First-principles data

U2PN2 (P-3m1), (11-20)-oriented surface, film 3.7 angstroms in thickness; GGA-PBEsol (remark: doubtful); highest spin magnetic moment among all atomic sites 1.084 μB
Ba4TiCoO8 (Cmmm); HSE; highest spin magnetic moment among all atomic sites 1.012 μB
ScNiAlO4 (Imma); r2SCAN+rVV10 (remark: not the ground state); highest spin magnetic moment among all atomic sites 1.667 μB
ordered GaSe0.375S0.625 (P1), neutral Ga-site vacancy (V_{Ga}) (site 1 of 8), periodic cell with 32 atoms; r2SCAN+D3(BJ); highest spin magnetic moment among all atomic sites 0.102 μB
VNbO4 (I41/a), (001) surface, 5.1 Å film; HSE; highest spin magnetic moment among all atomic sites 1.559 μB
Mg2InCr3S8 (R-3m); DFT-LDA (remark: not the ground state); highest spin magnetic moment among all atomic sites 3.244 μB
VOF (P41212), (001)-oriented surface, film 6.1 angstroms in thickness; HSE12; highest spin magnetic moment among all atomic sites 1.634 μB
Ba2HoNbO6 (Fm-3m); PBEsol+SOC (remark: doubtful); highest spin magnetic moment among all atomic sites 3.718 μB; maximum on-site orbital magnetic moment (absolute value) 3.065 μB
RhPd3 (I4/mmm), (100)-oriented surface, film 7.7 angstroms in thickness; GGA-PBEsol; highest spin magnetic moment among all atomic sites 0.000 μB
LiTiTe2 (P-3m1), (10-10) surface, 10.1 Å film; HSE; highest spin magnetic moment among all atomic sites 1.134 μB
MnGa2O4 (C2/m), (110)-oriented surface, film 8.6 angstroms in thickness; r2SCAN+rVV10 (remark: not the ground state); highest spin magnetic moment among all atomic sites 4.311 μB
NaCrSi2O6 (C2/c); EV93; highest spin magnetic moment among all atomic sites 2.832 μB; vs expt.: ordered moment 2.3 μB (for Cr)
Ti3Mn2 (P4/mmm), Ni replacing Mn (Ni_{Mn}) (site 1 of 2), 1/16 substitution; r²SCAN (remark: doubtful); highest spin magnetic moment among all atomic sites 2.128 μB
CrTiZrN3 (I4mm); HSE12; highest spin magnetic moment among all atomic sites 2.946 μB
BaIrPtS5O (P1); HSE; highest spin magnetic moment among all atomic sites 0.379 μB
Na3Ca2TaO6 (Fddd), Cl replacing O (Cl_{O}) (site 1 of 2), 1/12 substitution; HLE17 (remark: doubtful: differences from other cells or methods may come from unequal k-meshes, smearings or other settings); highest spin magnetic moment among all atomic sites 0.773 μB
La2NiO4 (Cmce); HSE; highest spin magnetic moment among all atomic sites 1.709 μB; vs expt.: ordered moment 1.7 μB (for Ni, roughly, by neutron diffraction)
BaAg2VS4 (I222), (010) surface, 3.5 Å film; HSE; highest spin magnetic moment among all atomic sites 1.013 μB
Ta2O5 (Cmmm), C replacing O (C_{O}) (site 1 of 3), 1/20 substitution; r²SCAN (remark: doubtful); highest spin magnetic moment among all atomic sites 1.086 μB
MnSb4Se7 (C2/m); DFT-LDA (remark: not the ground state); highest spin magnetic moment among all atomic sites 4.637 μB
ordered PuOI0.5Cl0.5 (P4mm); HSE; highest spin magnetic moment among all atomic sites 4.367 μB
Ba2MnNiAs2N (P1); HSE (remark: doubtful); highest spin magnetic moment among all atomic sites 3.781 μB
ordered CrHf0.5Zr0.5N2 (R3m); HISS; highest spin magnetic moment among all atomic sites 2.561 μB
MnS2, nanosheet; GGA-PBEsol (remark: doubtful: the moment doesn't fit the electron count, so bands are partly filled on this k-mesh); highest spin magnetic moment among all atomic sites 2.616 μB